monoclinic K2Cd2OSe2 (C2/m, #12), -3% biaxial strain in the (010) plane / r²SCAN / energy relative to the unstrained cell 8.177 meV/atom / mean in-plane stress, positive in tension -1.773 GPa
BiAsO4 (I41/a), -1.5% biaxial strain in the (110) plane / r²SCAN (remark: without LO-TO splitting) / highest zone-center phonon frequency 818 cm-1
monoclinic SrLi2GeS2Se2 (C2, #5) / HSE / calculated band gap 2.61 eV
rhombohedral Ta6Nb (R-3, #148) / BEEF-vdW / density of states within about 0.2 eV of the Fermi level 1.445 states/eV per atom
Cd3HgS2Se2 (P3m1) / EV93 / mean electron effective mass 0.10 m_e
hexagonal LaZrNi4Ga2 (P-6m2, #187) / AM05 / density of states within about 0.2 eV of the Fermi level 0.743 states/eV per atom
PtCoO2 delafossite, +1.2% biaxial strain in the (0001) plane / vdW-DF-cx / calculated band gap 0.00 eV; vs measured: unstrained PtCoO2 (delafossite 3R, R-3m): band gap 0 eV (metallic, no gap)
1T-TaSe2 / rev-vdW-DF2 (remark: without LO-TO splitting) / highest zone-center phonon frequency 260 cm-1
MoPAs (Cmc21), -2.25% biaxial strain in the (001) plane, other dimensions held / HSE / density of states within about 0.2 eV of the Fermi level 0.100 states/eV per atom / energy relative to the unstrained cell 22.82 meV/atom / mean in-plane stress, positive in tension -11.13 GPa
Ir3Ga (P4/mmm) / HSE / density of states within about 0.2 eV of the Fermi level 0.559 states/eV per atom / mean Fermi velocity 5.799 10⁵ m/s
rhombohedral RbIF6 (R-3, #148) / DD-RSH-CAM / calculated band gap 7.76 eV
V4GaSn (P4/mmm), on the lattice of V4GaGe / vdW-DF-cx / density of states within about 0.2 eV of the Fermi level 0.695 states/eV per atom
monoclinic MoF2Cl2 (P2/c, #13), at 4.5 GPa / GGA-PBEsol / largest spin moment on one atom 0.362 μB
monoclinic InAl2NAs2 (Cm, #8), on the lattice of InAl2NSb2 / r2SCAN+SOC / density of states within about 0.2 eV of the Fermi level 0.291 states/eV per atom
tetragonal LaNi5Al2 (I4/mmm, #139) / r²SCAN / volume 13.6 Å³/atom
ScAs3S6 (R3m) / PET-OMAD-S+D3(BJ) (machine-learned potential) / formation energy -0.68 eV/atom
Ba2ZrS2Se2 (I4/mmm) / LDA / mean electron effective mass 0.23 m_e
tetragonal InBi (P4/nmm, #129) / GGA-PBEsol / volume 29.2 Å³/atom; vs measured: volume 29.88 Å³/atom (diffraction)
rhombohedral CsScSTe (R3m, #160) / r²SCAN / volume 30.7 Å³/atom
cubic NaLi3TiS4 (P-43m, #215) / GGA-PBEsol / elastic constant C44 4.65 GPa / Poisson's ratio (Hill average) 0.347 / longitudinal speed of sound in a polycrystal 4.419 km/s / transverse speed of sound in a polycrystal 2.139 km/s / elastic Debye temperature 253.7 K
TiGeO4 (Pmc21) / MACE-MPA-0+D3(BJ) (machine-learned potential) / formation energy -2.45 eV/atom
tetragonal LaPt2Cd2 (I4/mmm, #139), on the lattice of LaPt2Sn2 / r²SCAN / density of states within about 0.2 eV of the Fermi level 0.617 states/eV per atom / Drude plasma energy (mean over directions) 4.823 eV / Drude plasma energy (in the basal plane) 5.037 eV / resistivity times mean free path, ρλ (mean over directions) 12.73 10⁻¹⁶ Ω m² / resistivity times mean free path, ρλ (in the basal plane) 11.60 10⁻¹⁶ Ω m² / resistivity times mean free path, ρλ (along c) 15.81 10⁻¹⁶ Ω m²
φ-AgIn2 (I4/mcm, #140), -1.5% biaxial strain in the (110) plane / r2SCAN+D4+SOC / density of states within about 0.2 eV of the Fermi level 0.372 states/eV per atom / energy relative to the unstrained cell 0.854 meV/atom / mean in-plane stress, positive in tension -0.564 GPa
tetragonal Ti2WCu (P4/mmm, #123) / GGA-PBEsol / phonon-limited resistivity at 300 K 27.3 μΩ cm